formula  space group  case  functional  result  measured
Cd4Mn7CoO16  P-4m2  -  PBE+U  lattice constant a 6.432 Å; lattice constant c 8.282 Å  -
AlCu  R-3m  -  DFT (PBEsol)  lattice constant a 2.749 Å; lattice constant c 12.21 Å; density 5.641 g/cm³; mean distance to the nearest neighbour 2.581 Å; shortest distance from Al to its first shell of neighbours 2.581 Å; longest distance from Al to its first shell of neighbours 2.749 Å  AlCu (body-centered orthorhombic): density 5.13 g/cm³
zinc phosphide (Zn3P2)  Ia-3  at 10 GPa  DFT (r2SCAN)  lattice constant a 10.96 Å; density 5.206 g/cm³; mean distance to the nearest neighbour 2.289 Å; shortest distance from Zn to its first shell of neighbours 2.281 Å; longest distance from Zn to its first shell of neighbours 2.535 Å; change in volume -9.688 %  Zn3P2 (P42/nmc) at ambient pressure: density 4.55 g/cm³ (288 to 298 K)
γ-TaNO  -  -1.6% biaxial strain in the (001) plane  DFT (r2SCAN)  lattice constant a 12.88 Å; lattice constant b 3.802 Å; lattice constant c 6.787 Å; density 8.832 g/cm³; mean distance to the nearest neighbour 1.933 Å; shortest distance from O to its first shell of neighbours 1.910 Å  TaNO (C2/m): a = 12.931, b = 3.874, c = 6.698 Å (powder X-ray diffraction, on the paper's own axes)